Computed values

With r2SCAN+U, we obtain for NaLi2VO4 [I-42m] an atomic volume of 11.3 Å^3/atom.

Calculations on Zr4Ni5Sn4 [P-43m] with r²SCAN yield an atomic volume of 18.0 Å^3/atom.

With r²SCAN, we obtain for PbGa2O4 [Ama2] an atomic volume of 15.2 Å^3/atom. Experimentally, PbGa2O4 (Ama2) has a volume of 15.07 Å³/atom (diffraction).

Calculations on KSc8Zr12C16S2Cl6 [C2/m] with r²SCAN yield an atomic volume of 16.6 Å^3/atom.

Calculations on Ca24Mg7PtO32 [C2/m] with PBE0 yield an atomic volume of 12.8 Å^3/atom.

With r2SCAN+U, we obtain for Ca3VO4 [Cmmm] an atomic volume of 12.7 Å^3/atom.

Calculations on CsTi12B6O6N6 [P-62m] with r2SCAN+rVV10 yield an atomic volume of 11.4 Å^3/atom.

With HSE06, we obtain for LaOSe [P2_1/c] an atomic volume of 21.8 Å^3/atom.

With r²SCAN, we obtain for AlB2-type NbB2 [P6/mmm] (no spin) an atomic volume of 9.2 Å^3/atom.

Calculations on Nb5WOs2 [P-4m2] with r²SCAN yield an atomic volume of 16.8 Å^3/atom.

Calculations on TiV4HgCd2 [P4/nmm] with r²SCAN yield an atomic volume of 17.2 Å^3/atom.

With r²SCAN, we obtain for AuHf30SbC15TeBr28 [Cm] an atomic volume of 26.2 Å^3/atom.

Calculations on RbIrSe2 [R-3m] with r2SCAN+rVV10 yield an atomic volume of 23.7 Å^3/atom.

Calculations on Nb2Ni8InBi2 [I4/mmm] with r²SCAN yield an atomic volume of 16.3 Å^3/atom.

Calculations on spinel magnesium scandium selenide [Fd-3m] with r2SCAN+rVV10 yield an atomic volume of 24.6 Å^3/atom.

Calculations on Sc2ZnTe [Cmcm] with r²SCAN yield an atomic volume of 22.5 Å^3/atom.

With r²SCAN, we obtain for CaIr2O6 [P-31m] an atomic volume of 12.9 Å^3/atom.

With r²SCAN, we obtain for Sr3Ti2O7 [P4/mmm] an atomic volume of 12.9 Å^3/atom. Measurements on Sr3Ti2O7 (I4/mmm) find a volume of 12.92 Å³/atom (diffraction).

With r²SCAN, we obtain for TaW2MoTcO15 [P-1] an atomic volume of 14.4 Å^3/atom.

With HSE06, we obtain for quartz-type germanium dioxide an atomic volume of 14.1 Å^3/atom. Measurements on it find a volume of 13.54 Å³/atom (298 K, diffraction).

Calculations on AgIn3As2S2 [P-4m2] with HSE06+D3 yield an atomic volume of 25.5 Å^3/atom.

With r²SCAN, we obtain for Pb3CdRu4O14 [C2] an atomic volume of 12.6 Å^3/atom.

With r2SCANh, we obtain for Ag23InBAs7S32 [Cm] an atomic volume of 22.2 Å^3/atom.

With r²SCAN, we obtain for Gd7Ti5O20 [P1] an atomic volume of 13.6 Å^3/atom.

Calculations on Ni8Al2Si [Cmmm] with r²SCAN yield an atomic volume of 10.8 Å^3/atom.

With r²SCAN, we obtain for MgVN2 [P2/c] an atomic volume of 9.4 Å^3/atom.

With r2SCAN+U, we obtain for Ni7Co2O10 [P-1] an atomic volume of 9.3 Å^3/atom.

Calculations on Ta2Au2Al2C [P-3m1] with r²SCAN yield an atomic volume of 15.4 Å^3/atom.

With r²SCAN, we obtain for Zn2GaF7 [P-1] an atomic volume of 11.3 Å^3/atom.

Calculations on Hf2C [P4_2/mnm] with r²SCAN yield an atomic volume of 16.3 Å^3/atom.

Calculations on BaZnGaO [P4/nmm] with r²SCAN yield an atomic volume of 19.5 Å^3/atom.

With r²SCAN, we obtain for Ti4WC4N [P63/mmc] an atomic volume of 10.0 Å^3/atom.